Calculated properties

Task: estimate the revPBE result for monoclinic ordered Sn1.5Ge0.5SiN4 (Pm) (-0.75% biaxial strain in the (001) plane).
Answer: calculated direct gap Eg,dir 1.136 eV

Q: What does PET-MAD-S 1.6 (machine-learned potential) give for monoclinic Ag2CuSn (Pm)?
A: The K0 is 88 GPa.

Task: estimate the DFT-PBEsol result for hexagonal Zr6TiTe2 (P-62m).
Answer: N(E) within ~0.2 eV of EF 0.772 states/eV per atom

Q: What does DFT-PBEsol give for rhombohedral Li2Mg4CoAu (R-3m) (+1.2% uniaxial strain along [0001])?
A: The N(E) within ~0.2 eV of EF is 0.530 states/eV per atom, the strain energy Es is 0.772 meV per atom and the σ (uniaxial, tension positive) is 1.304 GPa.

Q: What does DFT-PBEsol give for monoclinic ordered Cd0.5Hg0.5S0.875Se0.125 (Pm) (+1% biaxial strain in the (001) plane)?
A: The maximum distance from Hg to its first-shell neighbors is 2.647 Å and the lattice strain perpendicular to the (001) planes is -1.151 %.

Task: estimate the PET-OMat-S (machine-learned potential) result for tetragonal Ni2PtPd (I4/mmm).
Answer: volume per atom 13.2 Å³/atom

When unstrained SiC (3C, F-43m) is measured, the smallest direct gap is 6.0 eV (298 K).
Q: What does DFT-PBEsol give for 2H-silicon carbide (+2.25% shear strain between [0001] and [1-100])?
A: The calculated direct gap Eg,dir is 3.859 eV.

In the lab, SrTiO3 (Pm-3m) at ambient pressure shows a volume of 11.91 Å³/atom (diffraction).
Task: estimate the DFT-PBEsol result for tetragonal strontium titanate (P4mm) (at 3 GPa).
Answer: volume per atom 11.6 Å³/atom

Q: What does DFT-PBEsol give for tetragonal CaCoNiP2 (I-4m2) (+3.6% uniaxial strain along [001])?
A: The volume per atom is 14.0 Å³/atom.

Task: estimate the SevenNet-l3i5 (machine-learned potential) result for hexagonal Ta4GeAlC2 (P-6m2).
Answer: K0 179 GPa

Q: What does AM05 give for trigonal Cd2AsI (P3m1)?
A: The volume per atom is 33.8 Å³/atom.

Task: estimate the MACE-MPA-0 (machine-learned potential) result for cubic Heusler Ni2MnGa (+3% biaxial strain in the (111) plane).
Answer: volume per atom 12.9 Å³/atom